PBEsol run on Mg2SeTe (#160) finished: computed bandgap = 1.66 eV
HSE06+D3(BJ) run on PtClBr3 (#9) finished: computed bandgap = 2.11 eV
HSE06 run on lanthanum yttrium bismuth antimonide (La4Y4Bi3Sb) (#107) finished: computed bandgap = 0.00 eV
PBEsol run on zinc vanadium oxide (ZnV2O6) (#38), ε_biax = +2% in the (001) plane, all other strains zero finished: computed bandgap = 1.60 eV [experiment: unstrained ZnV2O6 (C2/m): band gap = 2.09 eV (powder, diffuse reflectance)]
DD-RSH-CAM run on BaCdOS (#186) finished: computed bandgap = 3.68 eV
r2SCAN+SOC run on niobium tantalum silicide (NbTa3Si2) (#42), fixed HfTa3Si2 cell finished: computed bandgap = 0.00 eV
PBEsol run on Ti6Al3C2N (Cm), +2.4% biaxial strain in the (010) plane finished: computed bandgap = 0.00 eV
PBEsol run on strontium calcium cadmium selenide (SrCa4CdSe6) (#12) finished: computed bandgap = 1.94 eV